Computed values

r²SCAN run on Ca3PbSe4 (R-3m, #166), temperature: 300 finished: lattice thermal conductivity κL in the c direction at 300 K from the phonon BTE with the r2SCAN functional = 1.71 W m-1 K-1
r2SCAN+U run on ZnVO(SeO3)2 (P2_1/c, #14) finished: mass density = 4.13 g/cm3, decomposition energy (negative if stable) = -7 meV/atom; vs observed: ZnVO(SeO3)2 (monoclinic): density = 4.131 g/cm³ (X-ray density)
r²SCAN run on Hf2CoAl8 (P4/mmm, #123) finished: bulk modulus K = 120 GPa
r2SCAN+rVV10 run on Sc3Zn2Al (Cmmm, #65), (110)-oriented surface finished: WF = 3.7 eV
r2SCAN+rVV10 run on K2Te (Fm-3m) finished: formation energy per atom = -1.2 eV per atom
r²SCAN run on TiW3N4 (Pm-3m), (221) surface (remark: perhaps lowered by a distortion) finished: surface energy = 0.4 J/m²
GGA-PBEsol run on Y2ZrN3 (P-3m1, #164) finished: formation energy per atom = -1.9 eV per atom
r2SCAN+rVV10 run on Ba2Mg(BO3)2 (R-3m, #166) finished: volume = 12 Å³ per atom; vs observed: volume = 12.38 Å³/atom (diffraction)